DFT results

Compound, Symmetry, System, measured, Theory, Remark, Result
BaCu3O4, Cmmm, +0.75% uniaxial strain along [001], -, LDA, -, density of states within about 0.2 eV of the Fermi level 0.404 states/eV per atom
SrCrF₆, "Fm3̄m, No. 225", -, -, r2SCAN+SOC, -, magnetic moment 0.2 μB/atom
YCoOsGe₂, "I4̄m2, No. 119", -, -, MACE-MPA-0 (machine-learned potential), -, volume 17 Å³/atom
Ba₂CuP₂, "Cmc2₁, No. 36", -, -, PET-OMAD-S (machine-learned potential), -, formation energy -0.7 eV/atom
Mg₄Ta₂O₉, "P3, No. 143", -, "Mg4Ta2O9 (P-3c1): highest zone-centre phonon 823 cm⁻¹ (powder, 84 K, Raman scattering)", SevenNet-l3i5 (machine-learned potential), without LO-TO splitting, highest zone-center phonon 819 cm-1
W₃Si₂, "P4/mbm, No. 127", +2% biaxial strain parallel to (001), -, r2SCAN, -, volume 15 Å³/atom
Ti4Si3O, Cmmm, -, -, MACE-MPA-0 (machine-learned potential), -, lowest optical phonon at the zone centre (negative if imaginary) -25.41 cm⁻¹
Hf₅C₄O, "R3̄m, No. 166", -, -, r2SCAN, -, density 12.79 g/cm³; mean distance to the nearest neighbour 2.271 Å; lattice constant a 3.281 Å; lattice constant c 39.95 Å; mean distance from the Hf site to its 6 nearest neighbours 2.317 Å